First-principles data

La3Tl (Pm-3m) | r2SCAN meta-GGA (remark: the magnetic order is undecided) | largest atomic moment: 0.23 μB | magnetisation: 0.09 T | size of the spin polarisation at Fermi level: 17 % | lead of parallel spins over the best other order: 3 meV per magnetic atom
CuV4O11 (Cm) | r2SCAN+U (remark: the magnetic order is undecided) | largest atomic moment: 0.66 μB | magnetisation: 0.06 T | lead of parallel spins over the best other order: 0.0 meV per magnetic atom
α′-FeCo | OFR2 | largest atomic moment: 2.88 μB | magnetisation: 2.41 T | size of the spin polarisation at Fermi level: 54 % | lead of parallel spins over the best other order: 240.4 meV per magnetic atom; vs observed: ordered moment 2.9 μB (for Fe, ordered alloy, neutron diffraction and magnetometer), saturation magnetisation 2.433 T (wairauite)
agmantinite (Ag2MnSnS4) | r2SCAN meta-GGA | largest atomic moment: 4.18 μB | magnetisation: 0.00 T | lead of parallel spins over the best other order: -7 meV per magnetic atom
FeGa2Al6 (P-62m) | r2SCAN meta-GGA | largest atomic moment: 0.93 μB | magnetisation: 0.00 T | size of the spin polarisation at Fermi level: 0.00 % | lead of parallel spins over the best other order: -18 meV per magnetic atom
CaLaCr2O6 (Pmn21) | r2SCAN+rVV10 | largest atomic moment: 1.96 μB | magnetisation: 0.00 T | lead of parallel spins over the best other order: -38 meV per magnetic atom
YFe6Ga6 (Immm) | r2SCAN meta-GGA | largest atomic moment: 2.47 μB | magnetisation: 0.83 T | size of the spin polarisation at Fermi level: 46 % | lead of parallel spins over the best other order: 8 meV per magnetic atom; vs observed: YFe6Ga6 (alloy, I4/mmm): ordered moment 1.68 μB (for Fe, 15 K, neutron powder diffraction), saturation moment per atom 0.6615 μB (magnetization)
Li7W5O16 (P1) | r2SCAN+U | largest atomic moment: 0.41 μB | magnetisation: 0.00 T | lead of parallel spins over the best other order: -3 meV per magnetic atom